Computed values

Within DFT (PBEsol), Sn₂CSi₅ (space group Cmm2, no. 35) (-2.25% uniaxial deformation along [010], cell otherwise fixed) is found to have an energy relative to the unstrained cell of 4.938 meV/atom and a uniaxial stress, positive in tension of -3.488 GPa.

Nb₃WO₈ (niobium tungsten oxide) (space group Cmmm, no. 65) ((100) biaxial strain, ε = -0.75%) was studied in SCAN, where its density of states within about 0.4 eV of the Fermi level equals 0.399 states/eV per atom.

Within PET-MAD-S 1.6 (machine-learned potential), a 2D sheet of Al₂BN₃ (-1% in-plane biaxial strain) is found to have an energy relative to the unstrained cell of 6.208 meV/atom and a mean in-plane stress, positive in tension of -2.807 N/m.

In2GaAlN4 (space group P-42m) was studied in MACE-MPA-0 (machine-learned potential), where its shear modulus (Hill average) equals 63.23 GPa, its Young's modulus (Hill average) equals 163.5 GPa, its elastic constant C11 equals 181.2 GPa, its elastic constant C12 equals 108.1 GPa, its elastic constant C13 equals 106.3 GPa and its elastic constant C33 equals 181.7 GPa.

Within HSE06@PBE, cubic diamond (C) (-3% uniaxial deformation along [001], cell otherwise fixed) is found to have a theoretical smallest direct gap of 6.435 eV. When unstrained C (diamond, Fd-3m) is measured, the smallest direct gap is 7.4 eV (single crystal, 300 K, type IIa, optical).

Within DFT (PBEsol), GeSi₅N₈ (space group I4̄, no. 82) (P = 8 GPa) is found to have a theoretical band gap of 3.70 eV.

Within DFT (PBE), magnetite (Fe₃O₄) (space group Fd3̄m, no. 227) is found to have a density of states within about 0.4 eV of the Fermi level of 0.488 states/eV per atom and a largest spin moment on one atom of 3.512 μB. As measured, it has an ordered moment of 3.82 μB (for Fe, A site, polarized neutron diffraction).

Within DFT-LDA, CaCo₂O₄ (calcium cobalt oxide) (space group Pnma, no. 62) is found to have an energy of formation of -1.98 eV/atom.

Within DFT (PBEsol), FeSO4 (space group Pnma) (+3% uniaxial strain along [001], other dimensions held) is found to have a net moment of 0.67 μB/atom.

Within SevenNet-l3i5 (machine-learned potential), MgYLuO₄ (magnesium yttrium lutetium oxide) (space group I4mm, no. 107) is found to have an energy of formation of -3.07 eV/atom.

Within PET-MAD-S 1.6 (machine-learned potential), SrN₂ (strontium nitride) (space group I4/mmm, no. 139) is found to have a lowest optical phonon at the zone centre (negative if imaginary) of 231.3 cm⁻¹.

Within DFT (PBEsol), the Li-Cd compound Li₃Cd (space group Fm3̄m, no. 225) (+1.5% axial strain in the [111] direction) is found to have an energy relative to the unstrained cell of 0.317 meV/atom and a uniaxial stress, positive in tension of 0.566 GPa.

Within MACE-MPA-0 (machine-learned potential), InAlSe3 (space group R3c) is found to have a volume of 23.4 Å³/atom.

Within DFT (PBE), HfZrN₂ (hafnium zirconium nitride) (space group P4/mmm, no. 123) (P = 6 GPa) is found to have a lowest optical phonon at the zone centre (negative if imaginary) of 179.5 cm⁻¹.

Within PET-OMAD-S (machine-learned potential), B1 LaN is found to have a bulk modulus of 173 GPa. Measurements on it find a bulk modulus of 135 GPa (rocksalt (B1), powder, 300 K, high-pressure XRD).

Al2AsSb (space group P3m1) was studied in DFT (PBE), where its lowest optical phonon at the zone centre (negative if imaginary) equals 56.33 cm⁻¹.